First-principles data

Formula, Space group, observed, Method, Result
thenardite (Na2SO4), Fddd, volume 12.67 Å³/atom (diffraction), PBEsol, volume 12.6 Å³ per atom
Mg2Pb3S4Se, Imm2, -, PBEsol, longest distance from S to its first shell of neighbours 2.903 Å